At the r2SCAN level, Zr6FeAs2 (space group P-62m) shows a V/N of 19.6 Å³/atom.
According to r2SCAN, Sc2PtSb (space group Amm2) has a V/N of 21.2 Å³/atom.
At the r2SCAN level, Cu2AuSiSe4 (space group I-42m) shows a V/N of 21.7 Å³/atom.
According to r2SCAN, Zr2Ru5GeSi2 (space group P4/mbm) has a V/N of 14.9 Å³/atom.
According to r2SCAN, FeRh9Pt2 (space group P4/mmm) has a V/N of 13.9 Å³/atom.
At the r²SCAN+rVV10 level, C9H13Cl2N3O4PtS (space group P-1) shows a V/N of 11.2 Å³/atom.
According to r2SCAN, Ba3RuO6 (space group C2/m) has a V/N of 16.7 Å³/atom.
According to r2SCAN, Ti5TaRu6 (space group Immm) has a V/N of 14.6 Å³/atom.
According to r²SCAN+U+rVV10, Ca2MnBr6 (space group C2/m) has a V/N of 30.4 Å³/atom.
According to r2SCAN, Ba2HfP2N6 (space group R-3m) has a V/N of 15.0 Å³/atom.
At the r2SCAN level, BaNd2Mo4O16 (space group C2/c) shows a V/N of 14.5 Å³/atom. Experimentally, it has a volume of 14.38 Å³/atom (diffraction).
At the r2SCAN level, FeCoNiPt (space group Pmmm) shows a V/N of 12.3 Å³/atom.
According to r²SCAN+rVV10, SnSb2Te3 (space group P-3m1) has a V/N of 31.9 Å³/atom.
At the r2SCAN level, Sc6Rh5 (space group Immm) shows a V/N of 17.8 Å³/atom.
At the r2SCAN level, ScPd5Si (space group P4/mmm) shows a V/N of 15.4 Å³/atom.
At the r²SCAN+rVV10 level, CuAl(SO4)2Cl·14H2O (space group P-1) shows a V/N of 9.1 Å³/atom. In the lab, it shows a volume of 9.32 Å³/atom (diffraction).
At the r2SCAN level, Ni16GeP5 (space group P-1) shows a V/N of 10.7 Å³/atom.
According to r2SCAN, MgCr2HfS6 (space group R3) has a V/N of 18.9 Å³/atom.
According to r2SCAN, Cu2In3Ga9 (space group Immm) has a V/N of 18.6 Å³/atom.
According to r2SCAN, Ca2AuGeSi2 (space group Fmmm) has a V/N of 21.6 Å³/atom.
According to r²SCAN+U+rVV10, Tl3Mn2Br8 (space group C2/m) has a V/N of 33.7 Å³/atom.
According to r2SCAN, K3U2HfS6 (space group C2/m) has a V/N of 25.3 Å³/atom.
According to r²SCAN+rVV10, Sr6Sb2AsS (space group P21/c) has a V/N of 35.7 Å³/atom.
At the r²SCAN+rVV10 level, RbAgPaTe3 (space group P21/m) shows a V/N of 35.8 Å³/atom.